Simulation summary

crystal & symmetry & system & experimental value & method & volume [A^3/atom] \\
\hline
wurtzite BP & - & - & BP (F-43m): volume 11.68 Å³/atom (diffraction) & SCAN & 11.6 \\
beta-cristobalite SiO$_{2}$ & I-42d & +2.25% biaxial strain in the (001) plane & unstrained SiO2 (P3221): volume 12.55 Å³/atom (diffraction) & PBE+D3(BJ) & 13.9 \\
WAlCO & P3m1 & - & - & PET-OMAD-S (machine-learned potential) & 11.5 \\
HfPtSi & F-43m & - & HfPtSi (Pnma): volume 15.91 Å³/atom (diffraction) & vdW-DF-C09 & 18.5 \\
hexagonal Na$_{3}$Sb & P6$_{3}$/mmc & +2% biaxial strain in the (0001) plane & unstrained Na3Sb (P63/mmc): volume 29.48 Å³/atom (diffraction) & DFT-LDA & 28.3 \\
AlSrSi & P-6m2 & - & - & PET-OMAD-S (machine-learned potential) & 24.1 \\
hexagonal close-packed Mg & - & +1.5% biaxial strain in the (0001) plane & unstrained Mg (P63/mmc): volume 23.79 Å³/atom (diffraction) & EAM (force field) & 23.6 \\
hR3-CaSi$_{2}$ & - & at 1 GPa & CaSi2 (P-3m1) at ambient pressure: volume 22.25 Å³/atom (diffraction) & DFT (PBE) & 22.3 \\
MgSrO$_{2}$ & P4/mmm & - & - & PBE+D3(BJ) & 14.0 \\
VZrB$_{2}$ & P4/mmm & - & - & DFT-LDA & 11.7 \\
HgMgS$_{2}$ & P-4m2 & +1% biaxial strain in the (001) plane & - & DFT (PBEsol) & 24.0 \\
rock-salt PbSe & - & +2.4% uniaxial strain along [001] & unstrained PbSe (Fm-3m): volume 28.67 Å³/atom (298 K, diffraction) & DFT (PBEsol) & 29.0 \\
shandite Sn$_{2}$Ni$_{3}$S$_{2}$ & - & +0.75% biaxial strain in the (0001) plane & unstrained Sn2Ni3S2 (R-3m): volume 16.25 Å³/atom (diffraction) & DFT-LDA & 15.5 \\
GaAs & - & - & volume 22.59 Å³/atom (diffraction) & PET-OMat-S (machine-learned potential) & 23.8 \\
SnSiO$_{4}$ & I4$_{1}$/a & - & - & PET-OMAD-S (machine-learned potential) & 9.8 \\
Bi$_{2}$Tl$_{2}$Te$_{3}$Se & Cm & - & - & PET-OMAD-S (machine-learned potential) & 32.3 \\
Sr$_{2}$N & R-3m & - & - & DFT (PBE) & 29.8 \\
CsCl-type AlRh & - & - & - & DFT-LDA & 12.8 \\
AlB2-type MoB$_{2}$ & - & at 12 GPa & MoB2 (P6/mmm) at ambient pressure: volume 8.36 Å³/atom (diffraction) & DFT (PBEsol) & 8.3 \\
LiCa3 & Pm-3m & - & - & PET-OMAD-S (machine-learned potential) & 36.4 \\
hexagonal ZnS & - & -0.75% biaxial strain in the (0001) plane & unstrained ZnS (P63mc): volume 19.81 Å³/atom (diffraction) & DFT-LDA & 18.5 \\
Al3PSb2 & P3m1 & - & - & DFT (PBE) & 26.8 \\
SiSn & P6$_{3}$mc & - & - & r2SCAN meta-GGA & 27.2 \\
Ga$_{2}$Y & P6/mmm & at 1 GPa & Ga2Y (P6/mmm) at ambient pressure: volume 21.05 Å³/atom (diffraction) & vdW-DF-C09 & 20.1 \\